{"compound": "Ga4HfO8", "space_group": "C2/m", "system": "on the lattice of Ga4GeO8", "method": "GGA-PBEsol", "avg. NN distance rNN [angstrom]": 1.854, "average nearest-neighbor distance at the 6-coordinate Hf site [angstrom]": 2.027}
{"compound": "orthorhombic SbGaAlP3", "space_group": "Imm2, #44", "method": "GGA-PBE", "mass density [g cm⁻³]": 3.593, "avg. NN distance rNN [angstrom]": 2.449, "lattice parameter a [angstrom]": 3.968, "unit cell dimension b [angstrom]": 3.980, "unit-cell parameter c [angstrom]": 18.22, "average nearest-neighbor distance at the 4-coordinate Sb site [angstrom]": 2.733}
{"compound": "orthorhombic LiMnRhO4", "space_group": "Imma, #74", "system": "+1% uniaxial strain along [100]", "method": "GGA-PBEsol", "electron effective mass m* [m_e]": 1.30}
{"compound": "monoclinic SiGe", "space_group": "C2/m, #12", "system": "+1.5% biaxial strain in the (100) plane, other dimensions held", "method": "PBE0@PBE", "calculated direct gap Eg,dir [eV]": 1.541}
{"compound": "cubic Pd3Ge", "space_group": "Pm-3m, #221", "method": "GGA-PBE", "mean carrier speed at the Fermi energy [10⁵ m/s]": 2.503}
{"compound": "orthorhombic CsCNSe", "space_group": "Pnma, #62", "method": "PBE+D3(BJ)", "electron effective mass m* [m_e]": 0.85}
{"compound": "trigonal Cd2HgZnS4", "space_group": "P3m1, #156", "system": "-3% uniaxial strain along [11-20], other dimensions held", "method": "HSE06@PBE", "calculated band gap [eV]": 1.6}
{"compound": "tetragonal HgNiAs", "space_group": "P4/nmm, #129", "system": "at 1.5 GPa", "method": "GGA-PBE", "lattice parameter a [angstrom]": 3.819, "unit-cell parameter c [angstrom]": 7.226, "mass density [g cm⁻³]": 10.53, "avg. NN distance rNN [angstrom]": 2.439, "avg. 1NN shell distance (Ni site) [angstrom]": 2.308}
{"compound": "anti-ReO3 copper nitride", "system": "-3.6% uniaxial strain along [001], other dimensions held", "method": "AM05", "remark": "without LO-TO splitting", "highest-frequency Γ mode without LO–TO splitting [cm-1]": 830, "lab value": "Cu3N (cubic anti-ReO3, Pm-3m): highest zone-centre phonon 629.1 cm⁻¹ (film, FTIR reflectivity and transmissivity)"}
{"compound": "orthorhombic Sr2ZnBi2", "space_group": "Ibam, #72", "system": "+1.2% uniaxial strain along [001]", "method": "PBE+D3", "remark": "doubtful", "DOS within ~0.2 eV of EF [states/eV per atom]": 0.101}
{"compound": "tetragonal ceria", "space_group": "I4_1/amd, #141", "method": "CHGNet 0.3.0 (machine-learned potential)", "average volume per atom [Å^3/atom]": 18, "lab value": "CeO2 (Fm-3m): volume 13.20 Å³/atom (diffraction)"}
{"compound": "orthorhombic Hf3MoN2", "space_group": "Amm2, #38", "system": "+1.2% uniaxial strain along [001]", "method": "r²SCAN", "DOS within ~0.2 eV of EF [states/eV per atom]": 0.462}
{"compound": "hexagonal Ba3Ru2CrO9", "space_group": "P6_3/mmc, #194", "method": "PBE+U", "lattice parameter a [angstrom]": 5.757, "unit-cell parameter c [angstrom]": 14.12}
{"compound": "orthorhombic Cr2OSeBr2", "space_group": "Pmm2, #25", "method": "GGA-PBE", "largest single-site spin moment (m_max) [Bohr magnetons]": 3.448}
{"compound": "bixbyite indium oxide", "system": "-3% biaxial strain in the (001) plane", "method": "GGA-PBEsol", "average volume per atom [Å^3/atom]": 13, "lab value": "unstrained In2O3 (Ia-3): volume 12.94 Å³/atom (diffraction)"}
{"compound": "triclinic Sb4Se3Te3", "space_group": "P-1, #2", "system": "+2% biaxial strain in the (001) plane", "method": "PBE+D3(BJ)", "remark": "doubtful: it relaxed to a cell whose proportions differ from the given one's by over 8%", "average volume per atom [Å^3/atom]": 29}
{"compound": "monoclinic V2NbCN2", "space_group": "Pm, #6", "method": "rVV10", "DOS within ~0.2 eV of EF [states/eV per atom]": 0.254}
{"compound": "B1 strontium selenide", "system": "+2.4% uniaxial strain along [001]", "method": "GLLB-SC", "remark": "doubtful", "electron effective mass m* [m_e]": 0.42}
{"compound": "Pb3ZrSn2O9", "space_group": "Cmmm", "method": "LAK", "calculated band gap [eV]": 3.3}
{"compound": "hcp Ag", "space_group": "P63/mmc", "system": "-1% uniaxial strain along [0001]", "method": "PET-OMAD-S (machine-learned potential)", "strain energy [meV per atom]": 0.669, "uniaxial tensile stress (negative in compression) [GPa]": -1.180}
{"compound": "orthorhombic Mg4SiGe3", "space_group": "Amm2, #38", "method": "GGA-PBE", "average volume per atom [Å^3/atom]": 19}
{"compound": "orthorhombic ScAlN2", "space_group": "Pna2_1, #33", "system": "-2.25% biaxial strain in the (100) plane", "method": "SevenNet-0 (machine-learned potential)", "remark": "doubtful: it relaxed to a cell whose proportions differ from the given one's by over 8%", "strain energy [meV per atom]": 8.370, "average in-plane stress (tensile positive) [GPa]": -4.808}
{"compound": "tetragonal AlBN2", "space_group": "P-4m2, #115", "system": "+2.4% shear strain between [100] and [001]", "method": "GGA-PBEsol", "remark": "without LO-TO splitting", "highest-frequency Γ mode without LO–TO splitting [cm-1]": 941}
{"compound": "InAlSb2", "space_group": "I-42d", "system": "+1% biaxial strain in the (001) plane", "method": "GGA-PBEsol", "strain energy [meV per atom]": 1.330, "average in-plane stress (tensile positive) [GPa]": 0.666}